hexagonal Fe<sub>3</sub>GeTe<sub>2</sub> (P6<sub>3</sub>/mmc), isolated sheet, 2 layers; rVV10; work function 4.40 eV
orthorhombic MnCo<sub>3</sub>B<sub>2</sub> (Fmm2), neutral boron-site vacancy, 36-atom cell, from the pure elements; DFT-HSE06 (remark: doubtful: it includes the strain energy of another functional's geometry); defect formation energy 1.26 eV
monoclinic Fe<sub>6</sub>CoPtNi<sub>4</sub> (Cm), neutral antisite platinum on the nickel sublattice (site 3 of 4), 36-atom cell, from the pure elements; MACE-MPA-0 (machine-learned potential); defect formation energy -0.35 eV
monoclinic Sr<sub>3</sub>In<sub>11</sub> (C2/m), thallium atom occupying an indium lattice site (10-fold site), 1 in 22; DFT-PBEsol; substitution energy 0.12 eV
monoclinic Li<sub>3</sub>Tl<sub>2</sub>Br<sub>5</sub>(0 1 0) surface (C2/m), 8.3 Å film; DFT-r2SCAN; ionization energy 6.51 eV
Sc5PBiAs3 (Imm2); DFT-r2SCAN; mean distance from As to its 6 nearest neighbours 2.768 Å
AgCu9 (P4/mmm), (101) surface, 5.1 Å film; DFT-r2SCAN (remark: doubtful: the k-mesh, or the interpolation on it, may be too coarse); density of states within about 0.2 eV of the Fermi level 0.300 states/eV per atom
BaMg4Ge3 (P4/mmm); DFT-r2SCAN; lattice constant a 4.632 Å; lattice constant c 8.733 Å; vs experiment: a = 4.633 Å
orthorhombic Hf<sub>3</sub>AlN (Cmcm), molybdenum atom occupying a hafnium lattice site (14-fold site), 1 in 18; r²SCAN+rVV10+SOC; density of states within about 0.4 eV of the Fermi level 0.460 states/eV per atom
LiNi2Si (Fm-3m), (110) surface, 3.9 Å film; mBEEF (remark: doubtful: it includes the strain energy of another functional's geometry); surface energy 1.29 J/m2
hexagonal Sc<sub>2</sub>AsTe (P6<sub>3</sub>/mmc), neutral arsenic self-interstitial, 32-atom cell; r²SCAN+D3(BJ)-ATM (remark: doubtful: the average over energy may be far from the value at the Fermi level itself, and can even change the other way); density of states within about 0.4 eV of the Fermi level 0.451 states/eV per atom
tetragonal Nb<sub>14</sub>VSn (P4/mmm), neutral niobium-site vacancy (site 1 of 5), 32-atom cell, from the pure elements; DFT-PBEsol; defect formation energy 2.45 eV
tetragonal Mn<sub>2</sub>ZnGa (P4/mmm), tin atom occupying a gallium lattice site, 1 in 8; DFT-r2SCAN; lattice constant a 3.936 Å; lattice constant c 3.708 Å; mean distance from the doped site to its 12 nearest neighbours 2.787 Å; change in volume per atom 5.027 %
ScSb3S6 (P21/m), P substituting for S (site 4 of 6), 1 in 24; HSE06+D3(BJ); substitution energy 2.30 eV
BaIrAs<sub>2</sub>, film, in (001) orientation,, about 11 Å thick (on the ordered crystal's own axes), with Ru for the outermost Ir; HISS; density of states within about 0.2 eV of the Fermi level 0.288 states/eV per atom
orthorhombic Ti<sub>5</sub>VRh<sub>6</sub>(0 0 1) surface (Immm), 18.1 Å film; DFT-PBEsol; density of states within about 0.2 eV of the Fermi level 0.845 states/eV per atom